Simulation summary

According to GGA-PBEsol, InAlSbP [Pmm2, orthorhombic] has a volume of 26.9 Å³/atom. At the r2SCAN+D3(BJ) level, NbMoSe2S2 [Cm] (1 + 1 superlattice) shows a mean distance from S to its 3 nearest neighbours of 2.429 Å and a mean distance from Se to its 3 nearest neighbours of 2.563 Å. At the LDA level, HfZrSSeTe2 [P3m1] (1 + 1 superlattice) shows a density of states within about 0.4 eV of the Fermi level of 0.252 states/eV per atom. According to MACE-MPA-0 (machine-learned potential), Ga3As2Sb [I-4m2, tetragonal] has a formation energy of -0.27 eV/atom. At the PBE+D2 level, a 2D form of boron nitride (double layer, 180° relative rotation, N facing a hollow of the other layer) shows an ionization energy of 5.87 eV. At the PW91 level, AlGaPSb [Pm] (2 + 2 superlattice) (remark: doubtful: it includes the strain energy of another functional's geometry) shows a formation energy of -0.29 eV/atom. According to PW91, YScO3 [P63/mmc] (remark: doubtful) has a hole mass (harmonic mean over directions) of 1.394 m_e. At the PET-OMat-S (machine-learned potential) level, anatase titanium(IV) oxide [I4_1/amd, tetragonal] shows a volume of 11.7 Å³/atom. Experimentally, it has a volume of 12.01 Å³/atom (diffraction). At the r²SCAN level, a 2D form of WSSe (bilayer, 180° twist, Se on top of W) (remark: doubtful) shows an ionization energy of 5.83 eV. At the GGA-PBE level, MgCd2ZnTe4 [Cm, monoclinic] shows a mean electron effective mass of 0.09 m_e. At the MACE-MPA-0 (machine-learned potential) level, Ni2BC [Pbcm, orthorhombic] (superlattice period 2 + 2) shows a formation energy of 0.18 eV/atom. According to LDA, a 2D form of vanadium(IV) sulfide has a density of states within about 0.2 eV of the Fermi level of 0.901 states/eV per atom, a spin polarisation near the Fermi level of -9.21 % and a largest spin moment on one atom of 0.279 μB. At the PET-OMat-S (machine-learned potential) level, TiVMo2N4 [P-6m2, hexagonal] (superlattice period 1 + 1) shows a shear modulus (Hill average) of 198.1 GPa, a Young's modulus (Hill average) of 495.9 GPa, an elastic constant C11 of 587.5 GPa, an elastic constant C12 of 196.9 GPa, an elastic constant C13 of 183.7 GPa and an elastic constant C33 of 701.4 GPa. According to GGA-PBEsol, BST 50/50 [P4mm, tetragonal] (superlattice period 1 + 1) has a mean electron effective mass of 0.61 m_e. At the PET-MAD-S 1.6 (machine-learned potential) level, tetragonal tungsten silicide shows a formation energy of -0.31 eV/atom. As measured, it has a formation enthalpy of -91.8 kJ/mol, or -0.317 eV/atom. According to rev-vdW-DF2, SnGe3S2TeSe [Pm, monoclinic] (superlattice period 1 + 1) has a hole mass (harmonic mean over directions) of 0.565 m_e. At the GGA-PBE level, ordered CdTe0.5Se0.5 [P6_3mc, hexagonal] (remark: doubtful: it includes the strain energy of another functional's geometry) shows a formation energy of -0.51 eV/atom. At the PET-OMAD-S (machine-learned potential) level, Hf2Ti2CN [I-4m2, tetragonal] (superlattice period 1 + 1) shows a volume of 14.3 Å³/atom. According to GGA-PBEsol, antiperovskite Y3AlC has a formation energy of -0.45 eV/atom. At the PBE+D3(BJ) level, a 2D form of zirconium disulphide (two stacked monolayers, same orientation, sulfur above deeper-lying sulfur) shows an ionization energy of 6.37 eV. According to LDA, CuPt-ordered Ga0.5Al0.5As [R3m, rhombohedral] has a hole mass (harmonic mean over directions) of 0.219 m_e. At the GGA-PBEsol level, a 2D form of molybdenum(IV) telluride (bilayer, parallel stacking, Te over Mo) (remark: doubtful) shows an ionization energy of 4.86 eV. According to GGA-PBEsol, Zn2PI [R3m] has a calculated band gap of 0.79 eV. At the GGA-PBEsol level, Al2LaSbO6 [P4/mmm] (1 + 1 superlattice) shows a volume of 10.5 Å³/atom. According to MACE-MPA-0 (machine-learned potential), TaNbN2 [Pmm2] (2 + 2 superlattice) has a shear modulus (Hill average) of 144.4 GPa, a Young's modulus (Hill average) of 378.8 GPa, a Poisson's ratio (Hill average) of 0.311, a longitudinal speed of sound in a polycrystal of 6.787 km/s, a transverse speed of sound in a polycrystal of 3.552 km/s and an elastic Debye temperature of 532.7 K. At the MACE-MPA-0 (machine-learned potential) level, In3GaAl2As6 [P-4m2] shows an elastic constant C44 of 37.93 GPa, a highest zone-centre vibration of the computed cell of 328.1 cm⁻¹, a Poisson's ratio (Hill average) of 0.316, a Vickers hardness (empirical estimate) of 3.861 GPa, a longitudinal speed of sound in a polycrystal of 4.448 km/s and a transverse speed of sound in a polycrystal of 2.309 km/s. According to GGA-PBE, Ta2NbCrP4 [Pmm2] (1 + 1 superlattice) has a density of 8.646 g/cm³, a mean distance to the nearest neighbour of 2.455 Å, a lattice constant a of 3.280 Å, a lattice constant b of 6.511 Å, a lattice constant c of 5.671 Å and a mean distance from Nb to its 6 nearest neighbours of 2.560 Å. According to SevenNet-l3i5 (machine-learned potential), CsSnClIBr [Pmmm, orthorhombic] (superlattice period 2 + 2) has a formation energy of -1.26 eV/atom. According to r²SCAN, ordered KCl0.5Br0.5 [R-3m, rhombohedral] has a calculated band gap of 5.43 eV. According to LDA, a sheet of WS2 (two layers, parallel, S over S) has a calculated band gap of 1.73 eV. According to vdW-DF-cx, a 2D form of MnBi2Te4 has a largest spin moment on one atom of 4.288 μB. According to PW91, NiMn [P-6m2, hexagonal] (remark: doubtful) has a volume of 10.7 Å³/atom. In the lab, NiMn (P4/mmm) shows a volume of 11.89 Å³/atom (diffraction).